{"formula": "trigonal In6NP3Sb2", "sg": "P3m1", "case": "-2.4% uniaxial strain along [1-100]", "xc": "r²SCAN", "computed band gap [eV]": 0.0}
{"formula": "zinc-blende SiC", "case": "-2% biaxial strain in the (111) plane", "xc": "GGA-PBE", "remark": "without LO-TO splitting", "highest-frequency Γ mode without LO–TO splitting [cm^-1]": 817, "measured": "unstrained SiC (3C (zinc blende), F-43m): highest zone-centre phonon 797.5 cm⁻¹ (292 K, FTIR reflectance)"}
{"formula": "hexagonal ordered W0.75Mo0.25Se1.5Te0.5", "sg": "P-6m2", "xc": "r²SCAN", "remark": "doubtful: the gap is so narrow that the bands may be inverted", "m_h* (harmonic average over directions) [m0]": 1.119}
{"formula": "Pb3WS6", "sg": "Fm-3m", "xc": "rSCAN", "remark": "doubtful", "density of states N(E) averaged over approximately E_F ± 0.2 eV [states/eV per atom]": 0.218}
{"formula": "Co3In2Te2", "sg": "R-3m", "xc": "GGA-PBEsol", "density of states N(E) averaged over approximately E_F ± 0.2 eV [states/eV per atom]": 0.947, "spin polarisation in the vicinity of the Fermi level [%]": -45.02, "largest single-site spin moment (m_max) [Bohr magnetons]": 0.713}
{"formula": "orthorhombic ordered BiOI0.5Cl0.5", "sg": "Pmn21", "xc": "PBE+D3(BJ)", "V/N [Å3/atom]": 23}
{"formula": "hexagonal PdFe", "sg": "P63/mmc", "xc": "MACE-MPA-0 (machine-learned potential)", "V/N [Å3/atom]": 14}
{"formula": "tetragonal AgLuS2", "sg": "I41/amd", "case": "+1.6% biaxial strain in the (100) plane", "xc": "GGA-PBEsol", "electron effective mass [m0]": 0.25}
{"formula": "rhombohedral AlFeBi2O6", "sg": "R3", "case": "+3% uniaxial strain along [0001], other dimensions held", "xc": "GGA-PBE", "avg. NN distance r_NN [angstrom]": 1.997, "shortest center-to-vertex distance in the Fe coordination polyhedron [angstrom]": 1.949, "longest Fe bond length in the first coordination shell [angstrom]": 2.257}
{"formula": "hexagonal BiBaLi", "sg": "P-62m", "case": "-1% uniaxial strain along [0001]", "xc": "PBE+D3(BJ)", "energy relative to the unstrained structure [meV atom⁻¹]": 0.503, "stress along the uniaxial loading direction (positive for tension) [GPa]": -0.476}
{"formula": "tetragonal HfTiCN", "sg": "P4/mmm", "case": "+1% biaxial strain in the (001) plane", "xc": "GGA-PBEsol", "V/N [Å3/atom]": 11}
{"formula": "BaSrNiWO6", "sg": "F-43m", "case": "-0.8% uniaxial strain along [001]", "xc": "PET-OMat-S (machine-learned potential)", "energy relative to the unstrained structure [meV atom⁻¹]": 0.395, "stress along the uniaxial loading direction (positive for tension) [GPa]": -1.237}
{"formula": "monoclinic SnTl2Te3", "sg": "C2/m", "case": "+2.4% biaxial strain in the (001) plane", "xc": "rev-vdW-DF2", "remark": "doubtful: the gap is so narrow that the bands may be crossed or inverted", "computed E_g (direct) [eV]": 0.027}
{"formula": "cubic AlN", "sg": "Fm-3m", "case": "+1% uniaxial strain along [111]", "xc": "PBEsol+D3", "lowest Γ-point phonon frequency excluding acoustic modes (imaginary reported as negative) [cm^-1]": 476.0}
{"formula": "ZrO2", "sg": "P42/nmc", "xc": "PBE0@PBE", "computed band gap [eV]": 6.8, "measured": "band gap 5.8 eV (tetragonal)"}
{"formula": "trigonal ordered WS0.75Se1.25", "sg": "P3m1", "case": "+1.5% uniaxial strain along [0001]", "xc": "r2SCAN+D3(BJ)", "computed E_g (direct) [eV]": 1.091}
{"formula": "rhombohedral Fe2S3", "sg": "R-3c", "case": "+1.6% biaxial strain in the (0001) plane", "xc": "CHGNet 0.3.0 (machine-learned potential)", "energy relative to the unstrained structure [meV atom⁻¹]": 2.390, "avg. in-plane stress (+ = tension) [GPa]": 1.760}
{"formula": "tetragonal ordered YAl2.5In0.5", "sg": "I4/mmm", "xc": "GGA-PBE", "density of states N(E) averaged over approximately E_F ± 0.2 eV [states/eV per atom]": 0.370, "VRH shear modulus G [GPa]": 55.74, "Young's modulus (Voigt–Reuss–Hill average) [GPa]": 132.4, "elastic modulus C11 [GPa]": 148.0, "elastic modulus C12 [GPa]": 31.17, "elastic modulus C13 [GPa]": 32.99}
{"formula": "triclinic LaB2O4Cl", "sg": "P-1", "case": "at 8 GPa", "xc": "GGA-PBEsol", "longest La bond length in the first coordination shell [angstrom]": 2.654, "dilatation ΔV/V [%]": -8.753}
{"formula": "hexagonal CuRh", "sg": "P-6m2", "xc": "GGA-PBE", "density ρ [g/cm^3]": 10.38, "avg. NN distance r_NN [angstrom]": 2.653, "cell parameter a [angstrom]": 2.668, "c-axis length [angstrom]": 4.321, "minimum Rh–neighbor distance d_min [angstrom]": 2.653}
{"formula": "monoclinic ordered TiS1.75Te0.25", "sg": "Pm", "case": "-2% biaxial strain in the (001) plane", "xc": "PBE+D3(BJ)", "V/N [Å3/atom]": 19}
{"formula": "WMo3SSe7", "case": "sheet, +2% biaxial strain in its plane", "xc": "WC", "remark": "doubtful", "ionisation energy [eV]": 5.5}
{"formula": "GeSb2Se2Te2", "case": "sheet, +3.6% biaxial strain in its plane", "xc": "GGA-PBEsol", "remark": "doubtful", "ionisation energy [eV]": 4.6}
{"formula": "gamma-CuBr", "sg": "F-43m", "xc": "GGA-PBE", "V/N [Å3/atom]": 24, "measured": "volume 23.09 Å³/atom (diffraction)"}
{"formula": "tetragonal Cu2GdP2", "sg": "P4/nmm", "xc": "PBE+U", "magnetic moment [Bohr magnetons per atom]": 1.4}
{"formula": "monoclinic Pt3ZrSi3Ge", "sg": "Pm", "case": "-2% biaxial strain in the (001) plane", "xc": "GGA-PBE", "computed band gap [eV]": 0.0}
{"formula": "BaSrTi2O6", "sg": "Fm-3m", "case": "+1.5% biaxial strain in the (001) plane", "xc": "r²SCAN", "computed E_g (direct) [eV]": 2.126, "measured": "BaSrTi2O6 (alloy, Pm-3m): smallest direct gap 3.96 eV (film, optical transmittance)"}
{"formula": "hexagonal RuMo", "sg": "P-6m2", "xc": "GGA-PBE", "remark": "doubtful: it includes the strain energy of another functional's geometry", "total energy with respect to the Amm2 structure [meV atom⁻¹]": -98.37}
{"formula": "hexagonal CuBa", "sg": "P63/mmc", "xc": "r2SCAN+D3(BJ)", "density of states N(E) averaged over approximately E_F ± 0.2 eV [states/eV per atom]": 0.644}
{"formula": "cubic Co2Ta", "sg": "Fd-3m", "xc": "GGA-PBE", "density of states N(E) averaged over approximately E_F ± 0.2 eV [states/eV per atom]": 1.379, "spin polarisation in the vicinity of the Fermi level [%]": -19.24, "largest single-site spin moment (m_max) [Bohr magnetons]": 0.320}
{"formula": "tetragonal SnNbBa2O6", "sg": "P4/mmm", "xc": "GGA-PBE", "remark": "doubtful: it includes the strain energy of another functional's geometry", "E_f [eV per atom]": -2.5}
{"formula": "monoclinic GeHf2N4", "sg": "P21/m", "xc": "PET-OMAD-S+D3(BJ) (machine-learned potential)", "lowest Γ-point phonon frequency excluding acoustic modes (imaginary reported as negative) [cm^-1]": -107.8}